Simulation summary

Q: What does r2SCAN shifted to the HSE06 gap give for Cs3Cr2O8H (C2/c)?
A: The refractive index at 589 nm nearly normal to the bc plane is 1.83, the refractive index at 589 nm at 8° to the c axis is 1.91 and the refractive index along the b axis at 589 nm is 1.93.

Task: estimate the r2SCAN shifted to the HSE06 gap result for Ba3MgSb2O9 (P63/mmc).
Answer: n(E ⊥ c) at 589 nm 1.92 and refractive index at 589 nm for light polarized along c 1.93

Q: What does r2SCAN shifted to the HSE06 gap give for Dy3ReO7 (C2221)?
A: The index of refraction for a-polarized light (589 nm) is 2.17, the refractive index along the b axis at 589 nm is 2.33 and the refractive index at 589 nm for light polarized along c is 2.23.

Q: What does r2SCAN shifted to the HSE06 gap give for Hf2ZrNi4Bi4 (I-42m)?
A: The n(E ⊥ c) at 589 nm is 5.12 and the refractive index at 589 nm for light polarized along c is 4.64.

Q: What does r2SCAN shifted to the HSE06 gap give for Rb2CuCl4·2H2O (P42/mnm)?
A: The n(E ⊥ c) at 589 nm is 1.65 and the refractive index at 589 nm for light polarized along c is 1.64.
In the lab, it shows a refractive index of 1.648 (at 589 nm, in the basal plane, grain immersion in white light) and a refractive index of 1.621 (at 589 nm, along c, grain immersion in white light).

Task: estimate the r2SCAN+U+rVV10 shifted to the HSE06 gap result for Tl2CaMnCl6 (R-3).
Answer: n(E ⊥ c) at 589 nm 1.94 and refractive index at 589 nm for light polarized along c 1.92

Task: estimate the r2SCAN+rVV10 shifted to the HSE06 gap result for CsPbBiCl6 (P312).
Answer: n(E ⊥ c) at 589 nm 1.89 and refractive index at 589 nm for light polarized along c 1.87

Q: What does r2SCAN+U shifted to the HSE06 gap give for CoMn3O8 (R-3m)?
A: The n(E ⊥ c) at 589 nm is 2.74 and the refractive index at 589 nm for light polarized along c is 2.89.

Q: What does r2SCAN shifted to the HSE06 gap give for CaGe2NbO7 (C2)?
A: The real part of the refractive index at 589 nm with the electric field 18° off the a axis is 2.03, the refractive index along the b axis at 589 nm is 2.17 and the refractive index at 589 nm at 28° to the c axis is 2.33.

Q: What does r2SCAN+U shifted to the HSE06 gap give for Fr2CoF5 (Pmmm)?
A: The index of refraction for a-polarized light (589 nm) is 1.54, the refractive index along the b axis at 589 nm is 1.56 and the refractive index at 589 nm for light polarized along c is 1.55.

Task: estimate the r2SCAN+rVV10 shifted to the HSE06 gap result for CsAgBeCl4 (P21/m).
Answer: refractive index along the b axis at 589 nm 1.76, refractive index at 589 nm at 17° to the c axis 1.77 and real part of the refractive index at 589 nm with the electric field 33° off the a axis 1.79

Q: What does r2SCAN shifted to the HSE06 gap give for La3AgO6 (P2/m)?
A: The real part of the refractive index at 589 nm with the electric field 46° off the a axis is 2.06, the refractive index at 589 nm at 32° to the c axis is 2.45 and the refractive index along the b axis at 589 nm is 2.52.